Calculated properties

| Formula | Symmetry | Functional | Remark | Computed band-gap energy [eV] | measured |
|---|---|---|---|---|---|
| orthorhombic Ag1 Cu2 La2 | No. 65 | DFT-LDA | - | 0.0 | - |
| monoclinic Fe4 O16 Rh3 Ru1 Zn4 | No. 12 | HSE06 hybrid DFT | - | 1.4 | - |
| hexagonal Ba5 O10 Ru2 | No. 194 | r2SCAN meta-GGA | - | 1.3 | - |
| alpha-SrSiO3 | - | HSE06 hybrid DFT | - | 6.4 | - |
| triclinic Ag8 Ge4 Hg3 S8 Te8 W1 | No. 1 | HSE06 hybrid DFT | - | 0.3 | - |
| triclinic Ba1 Ca7 Nb8 O32 | No. 1 | r2SCAN meta-GGA | - | 3.4 | - |
| tetragonal Al2 Ge1 Te1 | No. 122 | evGW0 | - | 1.9 | - |
| monoclinic Ge1 O16 Ti7 | No. 7 | HSE06 hybrid DFT | - | 3.9 | - |
| rhombohedral Ba4 Cu1 O12 W2 Y1 | No. 166 | r2SCAN meta-GGA | - | 1.0 | - |
| layered perovskite KLaTiO4 | - | HSE06 hybrid DFT | - | 4.1 | band gap 4.09 eV (powder) |
| trigonal Ba1 Cu2 Ge1 S4 | No. 152 | DD-r2SCANH with spin-orbit coupling | - | 2.5 | band gap 2.47 eV (powder) |
| orthorhombic Be1 Cd2 O3 | No. 36 | HSE06 hybrid DFT | - | 2.2 | - |
| cubic Li15 Sn4 | No. 220 | r2SCAN meta-GGA | - | 0.0 | - |
| orthorhombic O3 Sr1 Th1 | No. 62 | HSE06 hybrid DFT | - | 5.5 | - |
| rhombohedral NdAlO3 | - | HSE06 hybrid DFT | 4f levels left out | 5.8 | - |
| monoclinic Ba2 Ca1 O6 U1 | No. 14 | HSE06 hybrid DFT | - | 4.1 | - |